{"compound": "AuCdSn2", "space_group": "P-6m2", "system": "P-6m2 order with 50% unlike pairs", "method": "PBE", "lattice constant a [Å]": 4.542, "lattice constant c [Å]": 11.60, "density [g/cm³]": 8.761, "mean distance to the nearest neighbour [Å]": 2.900}
{"compound": "FeGd2SbO7", "space_group": "Imma, #74", "method": "PBE+U", "lattice constant a [Å]": 7.322, "lattice constant b [Å]": 7.439, "lattice constant c [Å]": 10.40}
{"compound": "Al4Ga3InN8", "space_group": "Cm, #8", "system": "+1% uniaxial strain along [001]", "method": "r2SCAN", "lattice constant a [Å]": 21.36, "lattice constant b [Å]": 3.174, "lattice constant c [Å]": 5.597, "density [g/cm³]": 4.934, "mean distance to the nearest neighbour [Å]": 1.915, "shortest distance from N to its first shell of neighbours [Å]": 1.832}
{"compound": "Al2NP", "space_group": "P-3m1, #164", "method": "r²SCAN+rVV10", "lattice constant a [Å]": 2.977, "lattice constant c [Å]": 6.050, "density [g/cm³]": 3.539, "mean distance to the nearest neighbour [Å]": 2.198}
{"compound": "MoTaS4", "space_group": "P-6m2, #187", "method": "rev-vdW-DF2", "lattice constant a [Å]": 3.245, "lattice constant c [Å]": 12.24, "density [g/cm³]": 6.023, "mean distance to the nearest neighbour [Å]": 2.443, "shortest distance from Ta to its first shell of neighbours [Å]": 2.459, "longest distance from Ta to its first shell of neighbours [Å]": 2.459}
{"compound": "MnAgLiF6", "space_group": "P-3, #147", "method": "PBE+U", "lattice constant a [Å]": 5.623, "lattice constant c [Å]": 8.676}
{"compound": "PbGe2SnTe5", "space_group": "P3m1, #156", "system": "at 2 GPa", "method": "rev-vdW-DF2", "lattice constant a [Å]": 4.208, "lattice constant c [Å]": 16.85, "density [g/cm³]": 7.127, "mean distance to the nearest neighbour [Å]": 2.934, "shortest distance from Te to its first shell of neighbours [Å]": 2.861, "longest distance from Te to its first shell of neighbours [Å]": 3.111}
{"compound": "ZrSSe", "space_group": "C2/m, #12", "system": "-0.75% uniaxial strain along [010]", "method": "PBE+D3(BJ)", "lattice constant a [Å]": 13.38, "lattice constant b [Å]": 3.662, "lattice constant c [Å]": 6.385, "density [g/cm³]": 4.858, "mean distance to the nearest neighbour [Å]": 2.586, "shortest distance from Se to its first shell of neighbours [Å]": 2.678}
{"compound": "strontium nitride chloride", "space_group": "R-3m, #166", "method": "PBE", "lattice constant a [Å]": 3.913, "lattice constant c [Å]": 21.33, "density [g/cm³]": 3.958, "mean distance to the nearest neighbour [Å]": 2.763, "measured": "a = 3.889, c = 20.898 Å (diffraction)"}
{"compound": "WGeSi", "space_group": "I4mm, #107", "system": "+3% biaxial strain in the (001) plane", "method": "PBEsol", "lattice constant a [Å]": 3.355, "lattice constant c [Å]": 7.923, "density [g/cm³]": 10.60, "mean distance to the nearest neighbour [Å]": 2.609, "shortest distance from Ge to its first shell of neighbours [Å]": 2.595, "longest distance from Ge to its first shell of neighbours [Å]": 2.738}
{"compound": "Sn3Ge3Se3TeS2", "space_group": "Amm2, #38", "system": "at 1.5 GPa", "method": "PBEsol", "lattice constant a [Å]": 5.737, "lattice constant b [Å]": 5.719, "lattice constant c [Å]": 17.09, "density [g/cm³]": 5.939, "mean distance to the nearest neighbour [Å]": 2.734, "shortest distance from Sn to its first shell of neighbours [Å]": 2.663}
{"compound": "Ti3HfO8", "space_group": "Cm, #8", "method": "PBEsol", "lattice constant a [Å]": 12.43, "lattice constant b [Å]": 3.798, "lattice constant c [Å]": 6.633, "density [g/cm³]": 4.994, "mean distance to the nearest neighbour [Å]": 1.877, "β of the conventional cell [°]": 107.1}